First-principles data

PBE+SOC gives ZrSi2 (I4/mmm, tetragonal) a DOS near EF (about ±0.2 eV) of 0.801 states/eV per atom and an avg. Fermi velocity vF of 4.559 10⁵ m/s.

PBE gives NiPdGeSi (Pmn2_1, orthorhombic) a DOS near EF (about ±0.2 eV) of 0.325 states/eV per atom.

GW (G0W0 from PBE) gives Al3GaP2Sb2 (P-4m2, tetragonal) (+1% (001) biaxial strain) a calculated lowest direct band-gap energy E_dir of 1.393 eV.

PBEsol predicts that Ti2WTaN4 (P3m1, trigonal) (under uniaxial strain of +2.4% in the [0001] direction, other dimensions fixed) has a mean nearest-neighbor separation of 2.174 Å, a shortest center-to-vertex distance in the Ta coordination polyhedron of 2.213 Å and a longest center-to-vertex distance in the Ta coordination polyhedron of 2.243 Å.

r2SCAN+SOC predicts that a sheet of MoReS4 (+3% biaxial strain in its plane) has a WF of 4.55 eV.

PBE0@PBE gives MgCd4S3Se2 (Cm) a calculated energy band gap of 1.58 eV.

PBEsol predicts that ZnSiO3 (Imm2) (-1.2% biaxial strain in the (100) plane) has an average volume per atom of 8.6 Å^3/atom. Experimentally, unstrained ZnSiO3 (C2/c) has a volume of 11.05 Å³/atom (diffraction).

PBEsol predicts that PdFe2 (I4/mmm, tetragonal) has an average volume per atom of 12.6 Å^3/atom.

PBE0 predicts that TiSi2O6 (C222) has a calculated lowest direct band-gap energy E_dir of 6.663 eV.

PET-OMat-S (machine-learned potential) predicts that CaMnO2 (C2/m) (-1.6% biaxial strain in the (001) plane) has an average volume per atom of 12.4 Å^3/atom.

PBEsol predicts that AlPtRuTi (P4mm, tetragonal) has a min. optical phonon freq. at Γ (imag. as negative) of 127.5 cm⁻¹.

r2SCAN+rVV10 gives AuP2SbSe6 (C2) (remark: doubtful: it includes the strain energy of another functional's geometry) an enthalpy of formation of -0.10 eV/atom.

PBE predicts that MnFe3B4 (Pm) (-2% biaxial strain in the (001) plane) has a calculated energy band gap of 0.00 eV.

PBE predicts that InGaPSb (P3m1) (-0.8% biaxial strain in the (0001) plane) has a lattice parameter along the a axis of 4.239 Å, a c of 7.197 Å, a volumetric mass density of 5.000 g/cm3, a mean nearest-neighbor separation of 2.585 Å, a shortest center-to-vertex distance in the P coordination polyhedron of 2.534 Å and a longest center-to-vertex distance in the P coordination polyhedron of 2.573 Å.

LDA predicts that CoFe2Mn (P2/m, monoclinic) (+2% (001) biaxial strain) has a DOS near EF (about ±0.2 eV) of 1.480 states/eV per atom, a degree of spin polarisation around EF of 24.18 % and a max. atomic spin moment ms of 2.206 μ_B.

HSE06 predicts that a 2D form of MoO3 (in-plane strain: +0.8%, biaxial) has a valence band maximum below the vacuum level of 9.63 eV.